Calculated properties

Formula; Symmetry; Case; Functional; Result; measured
SnNi6Sb; Fm-3m, cubic; 1 + 1 superlattice; RPA@r2SCAN; enthalpy of formation -0.2 eV per atom; -
Re2S2TeSe; P-4m2; 2 + 2 superlattice; r²SCAN; enthalpy of formation -0.5 eV per atom; -
Al2ZnV; I-4m2, tetragonal; -; PBEsol+DMFT; calculated bandgap energy 0.0 eV; -
ZrSiO4; I41/amd; -; HSE06; atomic volume 11 Å³/atom; volume 10.95 Å³/atom (diffraction)
Ga2Mn2Se5; -; freestanding sheet, two layers, parallel, Se over Se; r²SCAN; calculated bandgap energy 0.0 eV; -
Lu; P63/mmc, hexagonal; -; LDA; electronic density of states near the Fermi level (within about 0.4 eV) 1.534 states/eV per atom; -
CuNiPtFe; I-4m2, tetragonal; -; r2SCAN+rVV10; magnetization M 1.0 μB per atom; -
Ir2CoMo; P4/mmm, tetragonal; -; RPA@r2SCAN; enthalpy of formation -0.2 eV per atom; -
BaSiGe; P2/m, monoclinic; 1 + 1 superlattice; MS-B86bl; calculated bandgap energy 0.0 eV; -
VTe2; P-3m1, trigonal; -; r2SCAN+rVV10; enthalpy of formation -0.4 eV per atom; -
TiTa; Pmmm, orthorhombic; 1 + 1 superlattice; MACE-MPA-0 (machine-learned potential); atomic volume 18 Å³/atom; -
GaAlFe2Mn4; Pmmm, orthorhombic; 1 + 1 superlattice; r2SCAN+SOC; magnetization M 1.8 μB per atom; -
HfZrCSi; Pm; -; PBEsol; electronic density of states near the Fermi level (within about 0.4 eV) 0.333 states/eV per atom; -
Fe7ZrHf; Cm, monoclinic; 1 + 1 superlattice; PET-OMat-S (machine-learned potential); atomic volume 13 Å³/atom; -
MgCoNiIn; F-43m; -; HSE06; "electronic density of states near the Fermi level (within about 0.4 eV) 0.320 states/eV per atom; spin polarization near EF -12.93 %; highest spin moment of any atom 1.783 μ_B"; -
CrSCl; -; freestanding sheet, two layers, turned 180°, Cl over Cl; r2SCAN+rVV10; "highest spin moment of any atom 2.919 μ_B; interlayer binding energy Eb of the two sheets 0.240 J/m²"; -
Ta2CSeTe; -; freestanding sheet, two layers, parallel, Te over Ta; LDA (VWN); electronic density of states near the Fermi level (within about 0.2 eV) 0.184 states/eV per atom; -
RuNiSrSiGe; Imm2, orthorhombic; 1 + 1 superlattice; r²SCAN; atomic volume 18 Å³/atom; -
PdCoGe2; Pmc21, orthorhombic; 1 + 1 superlattice; PET-OMat-S (machine-learned potential); Debye characteristic temperature from elastic data 338.8 K; -
Pb2Ag4Se3S3; Cm, monoclinic; 1 + 1 superlattice; PBEsol; "mean separation ⟨d⟩ between sulfur and its 4 closest neighbors 2.521 angstrom; mean separation ⟨d⟩ between selenium and its 4 closest neighbors 2.630 angstrom"; -
Cu3FeS4; P-43m; -; PBEsol; K0 45 GPa; -
Ni2PtCuCo2Si6; Pm, monoclinic; 1 + 1 superlattice; PET-OMat-S (machine-learned potential); enthalpy of formation -0.3 eV per atom; -
Pd3Cu3Co2; Pmmm, orthorhombic; 1 + 1 superlattice; PBEsol; atomic volume 12 Å³/atom; -
PdPtTe2; P-3m1; 1 + 1 superlattice; r²SCAN; calculated bandgap energy 0.0 eV; -